mBEEF predicts that indium copper chloride (In3CuCl4) [No. 121] has a CBM effective mass of 0.85 m₀.

DFT (LDA) predicts that gold indium tin antimonide (AuIn2Sn2Sb) [No. 166] has a calculated band gap Eg of 0.00 eV.

DFT (PBEsol) gives the Ni-Pt-Al compound Ni2PtAl3 [No. 65] a ΔEf of -0.76 eV/atom.

hybrid DFT (HSE06) gives the Pd-Cu-Sn compound Pd2CuSn [No. 123] an atomic volume of 15.4 Å³ per atom.

WC predicts that GaBP2 [No. 115] has a minimum optical phonon frequency ω_min at the Γ point (imaginary modes negative) of 159.2 cm^-1.

rVV10 gives SnGe3S4 [Pm] a minimum optical phonon frequency ω_min at the Γ point (imaginary modes negative) of 40.69 cm^-1.

DFT (r2SCAN) gives K2WO4 [Fd-3m] a ΔEf of -2.34 eV/atom. In experiments on K2WO4 (C2/m), the formation enthalpy is -1510.3 kJ/mol.

SevenNet-l3i5 (machine-learned potential) gives the V-W-Ta compound V2WTa2 [No. 166] a minimum optical phonon frequency ω_min at the Γ point (imaginary modes negative) of 102.9 cm^-1.

rev-vdW-DF2 predicts that cinnabar (HgS) has an atomic volume of 24.2 Å³ per atom. In the lab, HgS (P3221) shows a volume of 23.55 Å³/atom (diffraction).

SevenNet-0 (machine-learned potential) gives lithium technetium fluoride (LiTcF6) [No. 225] an atomic volume of 15.2 Å³ per atom.

DFT (r2SCAN) predicts that Y2CS [No. 160] ((11-20)-plane biaxial strain: -2.25%) has a lattice parameter a of 3.632 Å, a c-axis lattice parameter of 19.16 Å, a theoretical density of 4.962 g/cm³, an average distance from each atom to its closest neighbor of 2.545 Å, a minimum first-shell distance around S of 2.795 Å and a longest S bond length in the first coordination shell of 2.841 Å.

hybrid DFT (HSE06) gives Ca2PF [No. 59] (under biaxial strain of +3% in the (001) plane, other dimensions fixed) a minimum optical phonon frequency ω_min at the Γ point (imaginary modes negative) of 82.61 cm^-1.

PET-OMAD-S (machine-learned potential) gives YZn2Ge [P4/mmm] (+0.8% biaxial strain in the (001) plane) an atomic volume of 18.3 Å³ per atom.

SevenNet-0 (machine-learned potential) predicts that Co5Ni [P4/mmm] (on the lattice of Rh5Ni) has a minimum optical phonon frequency ω_min at the Γ point (imaginary modes negative) of -52.74 cm^-1.

hybrid DFT (HSE06) predicts that K2NiF4-type Sr2TiO4 (under biaxial strain of +1.5% in the (110) plane, other dimensions fixed) has a calculated lowest direct bandgap of 3.693 eV, a total energy per atom referenced to zero strain of 5.489 meV/atom and an average of the two in-plane principal stresses (tension taken as positive) of 4.586 GPa.

hybrid DFT (HSE06) gives GdCuOSe [No. 129] (+2.25% [100] uniaxial strain, lateral dimensions fixed) a calculated band gap Eg of 2.12 eV.

PET-OMat-S (machine-learned potential) predicts that MgNb2Ni3 [P4/mmm] has an atomic volume of 14.2 Å³ per atom.

DFT (r2SCAN) gives Al3Ga5P3As4Sb [Pm] a calculated band gap Eg of 0.92 eV.

optPBE-vdW predicts that WOCl3 [No. 63] has a density of states N(E) averaged over approximately EF ± 0.4 eV of 0.606 states/eV per atom.

hybrid DFT (HSE06) predicts that the Au-Sn compound Au5Sn [No. 12] has a ΔEf of -0.03 eV/atom. In experiments on Au5Sn (ζ′, hcp, R32), the formation enthalpy is -34.8 kJ/mol.

DFT (PBEsol) predicts that In5GaSb5As [P3m1] has a G_VRH of 21.56 GPa, an E_Hill of 55.82 GPa, a single-crystal elastic constant C11 of 77.33 GPa, a single-crystal elastic constant C12 of 31.13 GPa, a single-crystal elastic constant C13 of 26.81 GPa and a single-crystal elastic constant C33 of 83.88 GPa.

DFT (r2SCAN) predicts that reidite-type HfSiO4 has a static k value of 14.0. As measured, HfSiO4 (amorphous) has a static permittivity of 15.

DFT (LDA) predicts that Hf4VRu [P4/mmm] (remark: not the ground state) has a density of states N(E) averaged over approximately EF ± 0.2 eV of 1.473 states/eV per atom, a spin polarisation near the Fermi level of 3.37 % and a maximum site-projected spin moment of 1.247 μB.

DFT (r2SCAN) predicts that manganese iron hafnium antimonide (Mn2FeHf3Sb6) [No. 162] has an atomic volume of 23.0 Å³ per atom.

PET-OMat-S (machine-learned potential) gives Cu2CdSnS2Te2 [No. 42] a G_VRH of 19.64 GPa, an E_Hill of 52.25 GPa, a VRH Poisson's ratio of 0.330, a longitudinal wave velocity of the polycrystalline aggregate of 3.794 km/s, a polycrystalline transverse sound velocity of 1.910 km/s and a Debye temperature ΘD from the average sound velocity of 214.9 K.

PET-OMat-S (machine-learned potential) predicts that AgCuZnSiTeSe3 [No. 1] has an atomic volume of 24.7 Å³ per atom.

rMGGAC gives Al3As2Sb [No. 156] (remark: doubtful) a CBM effective mass of 0.36 m₀.

TASK predicts that lead gallium oxide (Pb3Ga2O6) [No. 139] has a hole effective mass (harmonic mean over directions) of 0.815 m₀.

DFT (LDA) gives cobalt gallium selenide (CoGa2Se4) [No. 121] ((001)-plane biaxial strain: +1.5%) a maximum site-projected spin moment of 2.038 μB.

SCAN gives VWSe2Te2 [P3m1] a net magnetic moment μ of 0.17 μB per atom.

AM05 predicts that GaAl3SbAs3 [No. 160] has a CBM effective mass of 0.31 m₀.

DFT (r2SCAN) predicts that the Mg-Lu-Al compound MgLu2Al7 [No. 115] has a ΔEf of -0.18 eV/atom.